Calculated properties

[PET-OMat-S (machine-learned potential)] magnesium mercury sulfide MgHg2S3 (Cc, monoclinic): lowest Γ-point phonon frequency excluding acoustic modes (imaginary reported as negative) = 25.61 cm⁻¹
[WC] InBSb2 (P-4m2, tetragonal), +1.6% uniaxial deformation along [001], cell otherwise fixed: calculated band gap = 0.00 eV
[DFT (LDA)] SbTe2Se3 (Pm, monoclinic): near-Fermi-level density of states (DOS, window half-width ≈ 0.4 eV) = 0.453 states/eV per atom, highest Γ-point phonon frequency of the simulation cell = 177.5 cm⁻¹
[DFT-PBEsol] L12 Ni3Mn, -0.8% equibiaxial strain in (001): atomic volume = 10.7 Å^3/atom; vs expt.: unstrained Ni3Mn (Pm-3m): volume = 11.60 Å³/atom (diffraction)
[TASK] palladium sulfide Pd4S (P-421c, tetragonal), +2% uniaxial deformation along [110], cell otherwise fixed: near-Fermi-level density of states (DOS, window half-width ≈ 0.2 eV) = 0.497 states/eV per atom
[DFT-HSE06] Ti4NbWAl6 intermetallic (C2/m, monoclinic): lowest Γ-point phonon frequency excluding acoustic modes (imaginary reported as negative) = 35.90 cm⁻¹
[DFT-HSE06] GeSe2 (P3121, trigonal): highest Γ-point phonon frequency of the simulation cell = 293.2 cm⁻¹
[PET-OMat-S (machine-learned potential)] Sr2CoAuN (P4/mmm): bulk elastic modulus = 66 GPa
[DFT-HSE06] Cd3Zn2S4Te (R3m) (remark: doubtful: it includes the strain energy of another functional's geometry): E_f = -0.73 eV/atom
[PBEsol+D3(BJ)-ATM] Cu2MgSiSe4 (I-42m, tetragonal): calculated band gap = 0.90 eV
[DFT-r2SCAN] rhombohedral NiF3 (R-3c, rhombohedral): atomic volume = 10.6 Å^3/atom
[r²SCAN+rVV10] SrAuSn intermetallic (P63/mmc, hexagonal), cell parameters taken from BaAuSn: near-Fermi-level density of states (DOS, window half-width ≈ 0.2 eV) = 0.779 states/eV per atom
[MACE-MPA-0 (machine-learned potential)] SnGe6C (P3m1), +2.25% uniaxial strain along [0001]: atomic volume = 22.2 Å^3/atom
[DFT-PBEsol] NaCl-type SrO, +1% uniaxial deformation along [110], cell otherwise fixed: E(ε) − E(0) = 0.826 meV/atom, tension-positive uniaxial stress = 1.669 GPa
[DFT-PBEsol] Al5PAsSb3 (Imm2, orthorhombic), 1 GPa (remark: without LO-TO splitting): maximum zone-center phonon frequency (no LO-TO splitting) = 391 cm⁻¹
[MACE-MPA-0 (machine-learned potential)] Cu2ZnSiS2Se2 (Fmm2), -3% biaxial strain in the (001) plane: E(ε) − E(0) = 9.054 meV/atom, mean biaxial stress (tension positive) = -2.467 GPa
[DFT-PBEsol] cesium thallium telluride CsTlTe (P3m1, trigonal): orientationally averaged effective hole mass (harmonic average) = 0.880 m_0, arithmetic mean of the Voigt and Reuss shear moduli = 5.40 GPa, VRH Young's modulus = 14.44 GPa, single-crystal elastic constant C11 = 24.11 GPa, single-crystal elastic constant C12 = 9.28 GPa, single-crystal elastic constant C13 = 12.78 GPa
[PET-MAD-S 1.6 (machine-learned potential)] Zr3HfC2N2 (Pmmm, orthorhombic): atomic volume = 12.5 Å^3/atom
[DFT-PBEsol] BaAu2 (P6/mmm): E_f = -0.68 eV/atom
[DFT-PBEsol] half-Heusler LiZnAs (F-43m): atomic volume = 17.0 Å^3/atom
[CHGNet 0.3.0 (machine-learned potential)] RuO2 (P42/mnm), +1.5% uniaxial strain along [100]: atomic volume = 10.8 Å^3/atom; vs expt.: unstrained RuO2 (P42/mnm): volume = 10.46 Å³/atom (diffraction)
[r²SCAN+SOC] Ag2Au2Mg4SrBa (Amm2, orthorhombic): atomic volume = 24.9 Å^3/atom
[Stillinger-Weber (force field)] Zn5S4Te (R3m, rhombohedral): bulk elastic modulus = 106 GPa
[DFT (LDA)] scandium antimonide ScSb (P63/mmc, hexagonal), 1 GPa: near-Fermi-level density of states (DOS, window half-width ≈ 0.2 eV) = 0.251 states/eV per atom, average Fermi velocity = 5.170 10⁵ m/s
[DFT-PBEsol] Mg2Zn2Se3Te (C2): bulk elastic modulus = 52 GPa
[SCAN] TaRh intermetallic (P4/nmm, tetragonal): E_f = -0.47 eV/atom
[DFT-PBEsol] K2Ag2ThS4 (C2/m), -1.6% uniaxial strain along [100]: atomic volume = 24.1 Å^3/atom
[DFT-r2SCAN] HgPbSn2Te4 (P2/m): atomic volume = 31.9 Å^3/atom
[r²SCAN+D3(BJ)] O (P42/mnm), at 4.5 GPa (remark: without LO-TO splitting): maximum zone-center phonon frequency (no LO-TO splitting) = 1637 cm⁻¹
[r²SCAN+rVV10] MoN2F4 (P-1, triclinic), 2 GPa (remark: without LO-TO splitting): maximum zone-center phonon frequency (no LO-TO splitting) = 2416 cm⁻¹
[DFT-HSE06] Co3Al intermetallic (Fm-3m, cubic): calculated band gap = 0.00 eV
[DFT-PBEsol] Sc2MoO6 (I-42m): lowest Γ-point phonon frequency excluding acoustic modes (imaginary reported as negative) = 100.1 cm⁻¹, average high-frequency dielectric constant = 4.855, static refractive index n(0) averaged over directions = 2.204, n_e − n_o = -0.059